First-principles data

With r2SCAN meta-GGA, we obtain for fcc Fe (space group Fm-3m) a volume of 12.1 Å³/atom. In the lab, it shows a volume of 11.89 Å³/atom (diffraction). With DFT (PBEsol), we obtain for IGZO (InGaZnO4) (space group R3m) (remark: doubtful) a hole mass (harmonic mean over directions) of 1.004 m_e. Calculations on Pd5Hg (space group P3m1) (-0.5% biaxial strain in the (11-20) plane) with DFT (PBE) yield a lattice constant a of 2.874 Å, a lattice constant c of 27.11 Å, a density of 12.46 g/cm³, a mean distance to the nearest neighbour of 2.787 Å, a shortest distance from Hg to its first shell of neighbours of 2.870 Å and a longest distance from Hg to its first shell of neighbours of 2.901 Å. Calculations on SiSn (space group Fmmm) (-3.6% biaxial strain in the (010) plane, other dimensions held) with PET-OMat-S (machine-learned potential) yield an energy relative to the unstrained cell of 31.85 meV/atom and a mean in-plane stress, positive in tension of -5.249 GPa. With DFT (PBEsol), we obtain for ordered CsCl0.5Br0.5 (space group P4/mmm) a lowest optical phonon at the zone centre (negative if imaginary) of 34.57 cm⁻¹, a mean electronic relative permittivity of 3.084, a long-wavelength refractive index (mean over directions) of 1.756 and a birefringence (extraordinary less ordinary index) of 0.003. With r2SCAN meta-GGA, we obtain for BaSi (space group Cmcm) (at 1.5 GPa) (remark: doubtful) a mean Fermi velocity of 3.253 10⁵ m/s. Calculations on Ni6BSn2 (space group P-62m) with MACE-MPA-0 (machine-learned potential) yield a volume of 12.6 Å³/atom. With DFT (PBE), we obtain for a sheet of TaWS4 (+3.6% biaxial strain in its plane) (remark: without LO-TO splitting) a highest zone-center phonon of 382 cm-1.